Computed values

With DFT-PBE, we obtain for TiVO$_{4}$ [Pmc2$_{1}$, No. 26] a volume of 16.5 Å³ per atom.

With PET-MAD-S 1.6 (machine-learned potential), we obtain for CsICl$_{2}$ [R-3m, No. 166] a volume of 36.1 Å³ per atom. As measured, it has a volume of 35.27 Å³/atom (diffraction).

With PBE+D3(BJ), we obtain for Al5InGa2Te3Se5 [Pm] a volume of 27.3 Å³ per atom.

Calculations on PbAs$_{2}$O$_{6}$ [P-31m, No. 162] with MACE-MPA-0 (machine-learned potential) yield a volume of 13.3 Å³ per atom.

Calculations on cubic perovskite KBiO3 [Pm-3m] with WC yield a volume of 15.8 Å³ per atom.

Calculations on NaLi$_{2}$N$_{3}$O$_{6}$ [Imm2, No. 44] with DFT-PBEsol yield a volume of 11.2 Å³ per atom.

With PBE+D3, we obtain for CsRb$_{3}$H$_{4}$ [Pm-3m, No. 221] a volume of 28.4 Å³ per atom.

With Stillinger-Weber (force field), we obtain for CdZnTe$_{2}$ [R3m, No. 160] a volume of 31.0 Å³ per atom.

With DFT-r2SCAN, we obtain for zinc-blende FeN [F-43m, No. 216] a volume of 9.2 Å³ per atom. Measurements on FeN (F-43m) find a volume of 9.99 Å³/atom (diffraction).

Calculations on Ta$_{2}$WMo [Immm, No. 71] with DFT-PBEsol yield a volume of 16.4 Å³ per atom.

With DFT-PBEsol, we obtain for Sn$_{2}$SSe [Pmn2$_{1}$, No. 31] a volume of 24.8 Å³ per atom.

Calculations on Cd$_{2}$HfSiO$_{6}$ [Cm, No. 8] with DFT-PBE yield a volume of 11.4 Å³ per atom.

With BLYP, we obtain for Ba$_{2}$Ti$_{2}$S$_{5}$O [I4/mmm, No. 139] a volume of 22.3 Å³ per atom.

With PBEsol+D3(BJ), we obtain for thortveitite-type In$_{2}$Ge$_{2}$O$_{7}$ a volume of 13.0 Å³ per atom. In the lab, it shows a volume of 12.54 Å³/atom (diffraction).

Calculations on fcc Al with DFT-r2SCAN yield a volume of 15.9 Å³ per atom. When Al (Fm-3m) is measured, the volume is 16.41 Å³/atom (diffraction).

Calculations on KPb$_{2}$ [Fd-3m, No. 227] with DFT (LDA) yield a volume of 33.4 Å³ per atom. In experiments on KPb2 (P63/mmc), the volume is 34.44 Å³/atom (diffraction).

With SevenNet-0 (machine-learned potential), we obtain for Sc$_{2}$Pt$_{3}$Si$_{2}$ [Pbam, No. 55] a volume of 16.3 Å³ per atom. Measurements on it find a volume of 15.87 Å³/atom (298 K, diffraction).

Calculations on Ta$_{6}$CN$_{2}$ [P312, No. 149] with PET-MAD-S 1.6 (machine-learned potential) yield a volume of 13.5 Å³ per atom.

With PBE+D3(BJ), we obtain for Hf3TaSSe7 [Cm] a volume of 22.9 Å³ per atom.

With DFT-r2SCAN, we obtain for NbTa$_{2}$O$_{6}$ [P-3m1, No. 164] a volume of 10.2 Å³ per atom.

Calculations on Pb$_{2}$SeTe [P4/mmm, No. 123] with DFT-PBE yield a volume of 32.7 Å³ per atom.

Calculations on alpha-quartz SiO$_{2}$ with PET-OMat-S (machine-learned potential) yield a volume of 13.3 Å³ per atom. Measurements on SiO2 (P3221) find a volume of 12.56 Å³/atom (298 K, diffraction).

Calculations on GeSi$_{7}$ [Fmm2, No. 42] with PET-MAD-S 1.6 (machine-learned potential) yield a volume of 20.5 Å³ per atom.

With DFT-PBE, we obtain for Sc2InAl2N5 [Cm] a volume of 10.7 Å³ per atom.